Computed values

According to r2SCAN meta-GGA, a hexagonal Zn5Eu(10-10) slab (space group P6/mmm) (remark: on the EuZn side of (10−10), N next to Eu, H to Eu and Zn) has a r2SCAN activation energy for dissociation of adsorbed NH3 of 0.86 eV, a r2SCAN NH3(g) dissociative chemisorption barrier of 0.12 eV, a final-state energy for NH3 dissociation onto adjacent sites (r2SCAN) of -1.17 eV and a TS energy for NH3 bond scission calculated with the r2SCAN meta-GGA of 0.117 eV. At the r2SCAN meta-GGA level, tetragonal NbGdO4 shows a crystal density of 6.80 g/cc, an energy above the convex hull of competing phases of -110 meV per atom and a cohesive energy per atom of 7.05 eV atom⁻¹. At the RPBE level, Pd5Au7 (space group C2/m) (remark: on (001)) shows a double-layer capacitance (RPBE) of 13.6 μF/cm² and a zero-charge potential calculated with the RPBE functional of 0.43 V. According to the study of a defect (r²SCAN+rVV10, against HSE06's band edges), silicon-site gallium in monoclinic CdAg2SiSe3S (space group Cm) has an E_form (mid-gap Fermi level, growth conditions favoring the defect) of 0.12 eV and a defect formation energy at mid-gap on the lowest-energy site under the most favorable growth conditions of 0.12 eV. As measured, GaP (F-43m) has a surface energy of 0.94 J/m² ((110) face, fracture energy, fracture experiments). According to r2SCAN meta-GGA, a wurtzite GaP(21-30) slab has a surface energy of 0.81 J m-2. According to HSE06 hybrid DFT, triclinic CsSb2Se4 (space group P-1) has a calculated energy gap of 1.57 eV. According to HSE06 hybrid DFT, monoclinic Ti2Ga2O7 (space group P2/m) has a calculated smallest valence-to-conduction band separation at the same k-point of 3.91 eV and a calculated fundamental gap including spin–orbit effects of 3.87 eV. According to HSE06 hybrid DFT, monoclinic Zn2Cd2Te3Se (space group C2) has a calculated energy gap of 1.72 eV. According to r2SCAN meta-GGA, an orthorhombic In3Ba7O2(100) slab (space group Cmmm) has a surface energy of 0.45 J m-2. At the DFT-LDA level, an orthorhombic RuTi3(010) slab (space group Immm) shows a surface energy of 2.38 J m-2. According to r²SCAN+rVV10, a hexagonal GaAu2Mg(21-30) slab (space group P6_3/mmc) has an E_vac − EF of 4.40 eV. According to HSE06 with independent particles, monoclinic HfS3 (space group P2_1/m) (wavelength: 589) has a HSE06 high-frequency dielectric constant in the independent-particle approximation of 6.79. According to r2SCAN meta-GGA, hexagonal Au3CaLi2 (space group P6_3/mmc) has a crystal density of 9.56 g/cc, an energy above the convex hull of competing phases of 8 meV per atom, a cohesive energy per atom of 3.22 eV atom⁻¹ and a N(EF) of 0.30 per eV per atom. According to r²SCAN+D4, MoTe2 (space group P21/m) has an elastic shear modulus of 17 GPa and a modulus of elasticity in tension of 43 GPa. According to r²SCAN+rVV10, a cubic NbZrSrBaO6(311) slab (space group F-43m) has a surface energy of 1.63 J m-2. According to r²SCAN+rVV10, trigonal Hg5Te4S (space group P3m1) has an elastic shear modulus of 11 GPa and a modulus of elasticity in tension of 30 GPa. According to r²SCAN+rVV10, orthorhombic Ba2KO (space group Cmme) has a mean atomic volume of 54.6 Å³/atom. At the r²SCAN+rVV10 level, tetragonal CdNaRbO2 (space group I-4m2) shows a calculated energy gap of 1.45 eV. According to r2SCAN meta-GGA, a cubic Ru4Sr3Ge4(310) slab (space group I-43m) has a surface energy of 1.35 J m-2. According to the study of a defect (r²SCAN, against HSE06's band edges), an interstitial fluorine atom in monoclinic SnCdCu2SeS3 (space group Cm) has an E_form (mid-gap Fermi level, growth conditions favoring the defect) of 1.20 eV and an interstitial formation energy at mid-gap (elemental reference) of -2.16 eV. According to r2SCAN meta-GGA, monoclinic BaMoAs2O8 (space group C2/m) has an elastic shear modulus of 33 GPa and a modulus of elasticity in tension of 84 GPa. According to r2SCAN meta-GGA, monoclinic Sr5P8 (space group C2/m) has a magnetization M of 0.00 μ_B/atom. Measurements on Bi3SbO7 (P-1) find a band gap of 2.71 eV (powder, UV-vis diffuse reflectance). At the G0W0 from r²SCAN level, triclinic Bi3SbO7 (space group P-1) (start: r²SCAN) shows a smallest vertical quasi-particle gap at the G₀W₀ level with an r²SCAN reference of 4.11 eV and an Eg,dir − Eg (G0W0 on r2SCAN) of 0.12 eV. At the HSE06 hybrid DFT level, Zn3Al2Te6 (space group C2) shows a mean atomic volume of 30.3 Å³/atom. At the r²SCAN+U level, monoclinic CrTlF4 (space group C2/c) shows a mean atomic volume of 14.6 Å³/atom. At the r2SCAN meta-GGA level, a tetragonal Pd6UY(113) slab (space group P4/mmm) shows a surface energy of 1.63 J m-2. At the HSE06+D3 level, BiTeI (space group P3m1) shows a mean atomic volume of 35.6 Å³/atom. At the r²SCAN+rVV10 level, PtTe (space group P42/m) shows a crystal density of 11.26 g/cc, an energy above the convex hull of competing phases of 65 meV per atom and a cohesive energy per atom of 4.61 eV atom⁻¹. At the r2SCAN meta-GGA level, tetragonal RuZr4Te4 (space group I4/m) shows a bulk modulus K of 62 GPa. As measured, Ga4CaO7 (C2/c) has a volume of 13.36 Å³/atom (diffraction). At the r²SCAN+rVV10 level, monoclinic Ga4CaO7 (space group C2/c) shows a mean atomic volume of 13.4 Å³/atom. According to r²SCAN+rVV10, a tetragonal SnTiPb18O22(001) slab (space group I4) (remark: may be polar) has a surface energy of 0.41 J m-2. At the r2SCAN meta-GGA level, orthorhombic PtSi2 (space group Pnnm) shows a ΔE for the lowest-energy site swap of two unlike atoms of 2.17 eV.